Al1 Cu2 In1 O4 in No. 10, -1% (100) biaxial strain / DFT-r2SCAN / lattice constant a 5.427 Å / lattice constant b 3.028 Å / lattice constant c 5.928 Å / density 5.927 g/cm³ / mean distance to the nearest neighbour 1.886 Å / shortest distance from O to its first shell of neighbours 1.837 Å
Cs1 In1 Mo2 O8 in No. 164, under uniaxial strain of +1.2% in the [11-20] direction / DFT-HSE06 / lattice constant a 5.874 Å / lattice constant c 8.270 Å / density 3.783 g/cm³ / mean distance to the nearest neighbour 1.909 Å / shortest distance from Cs to its first shell of neighbours 3.323 Å / longest distance from Cs to its first shell of neighbours 3.481 Å
Mg1 Mn1 Nb6 in No. 200, under uniaxial strain of -1.6% in the [111] direction / DFT-r2SCAN / lattice constant a 5.155 Å / density 7.720 g/cm³ / mean distance to the nearest neighbour 2.573 Å / shortest distance from Mn to its first shell of neighbours 2.826 Å / longest distance from Mn to its first shell of neighbours 2.893 Å / mean transverse strain 0.714 %
Ge7SSe5Te in R3m / DFT-r2SCAN / lattice constant a 3.937 Å / lattice constant c 74.72 Å / density 5.278 g/cm³ / mean distance to the nearest neighbour 2.638 Å
C46H26Br6N8O12 in No. 2, pressure: 2 GPa / rVV10 / lattice constant a 9.851 Å / lattice constant b 9.448 Å / lattice constant c 11.85 Å / density 2.253 g/cm³ / mean distance to the nearest neighbour 1.222 Å / shortest distance from N to its first shell of neighbours 1.068 Å
paramontroseite vanadium dioxide in No. 62 / DFT-r2SCAN / lattice constant a 9.286 Å / lattice constant b 2.835 Å / lattice constant c 4.807 Å / density 4.353 g/cm³ / mean distance to the nearest neighbour 1.845 Å / shortest distance from O to its first shell of neighbours 1.835 Å [experiment: a = 9.39, b = 2.93, c = 4.89 Å (diffraction, on the paper's own axes), density 4 g/cm³ (paramontroseite, orthorhombic)]
As1 H1 Sr1 in No. 160, +0.75% (0001) biaxial strain / DFT-HSE06 / lattice constant a 4.805 Å / lattice constant c 10.16 Å / density 4.011 g/cm³ / mean distance to the nearest neighbour 1.956 Å / shortest distance from As to its first shell of neighbours 1.544 Å / longest distance from As to its first shell of neighbours 1.544 Å
CaRu2S5O in Cm, +2% uniaxial strain along [100] / DFT-r2SCAN / lattice constant a 6.437 Å / lattice constant b 10.50 Å / lattice constant c 4.474 Å / density 4.602 g/cm³ / mean distance to the nearest neighbour 2.147 Å / shortest distance from Ca to its first shell of neighbours 2.234 Å
WReSeS3, sheet / DFT-r2SCAN / lattice constant a 3.182 Å / lattice constant b 5.626 Å / mean distance to the nearest neighbour 2.409 Å / height between the outermost atoms 3.263 Å
C8H6Br4 in No. 2 / HSE06+D3 / lattice constant a 4.447 Å / lattice constant b 7.485 Å / lattice constant c 8.868 Å / density 2.518 g/cm³ / mean distance to the nearest neighbour 1.339 Å / shortest distance from C to its first shell of neighbours 1.083 Å [experiment: a = 4.354, b = 7.367, c = 8.714 Å (single crystal, 100 K, single-crystal X-ray diffraction, on the paper's own axes)]
Sb6 Se1 Sn3 Te11 in No. 8 / r2SCAN+rVV10 / lattice constant a 7.484 Å / lattice constant b 12.96 Å / lattice constant c 14.15 Å / density 6.316 g/cm³ / mean distance to the nearest neighbour 3.021 Å / β of the conventional cell 100.2 °
Ge7 Si1 in No. 115, pressure: 6 GPa / DFT-r2SCAN / lattice constant a 3.902 Å / lattice constant c 11.01 Å / density 5.315 g/cm³ / mean distance to the nearest neighbour 2.382 Å / shortest distance from Ge to its first shell of neighbours 2.361 Å / longest distance from Ge to its first shell of neighbours 2.399 Å
Cu2 Ge1 S3 Te1 Zn1 in No. 1, pressure: 4 GPa / DFT-HSE06 / lattice constant a 6.616 Å / lattice constant b 6.662 Å / lattice constant c 7.625 Å / density 5.145 g/cm³ / mean distance to the nearest neighbour 2.290 Å / shortest distance from Cu to its first shell of neighbours 2.225 Å
B2 NiTi in Pm-3m, at 16 GPa / DFT-r2SCAN / lattice constant a 2.912 Å / density 7.165 g/cm³ / mean distance to the nearest neighbour 2.522 Å [experiment: NiTi (B2, Pm-3m) at ambient pressure: a = 3.015 Å (298 K); NiTi (β, Pm-3m) at ambient pressure: density 6.5 g/cm³]
PbSnSTe in P21/m / DFT-PBEsol / lattice constant a 7.415 Å / lattice constant b 4.303 Å / lattice constant c 7.473 Å / density 7.178 g/cm³ / mean distance to the nearest neighbour 2.948 Å / β of the conventional cell 109.6 °
Ag1 Au1 Mo16 in No. 12, under uniaxial strain of +1.6% in the [100] direction / DFT-r2SCAN / lattice constant a 10.18 Å / lattice constant b 9.417 Å / lattice constant c 6.323 Å / density 10.64 g/cm³ / mean distance to the nearest neighbour 2.667 Å / shortest distance from Ag to its first shell of neighbours 2.822 Å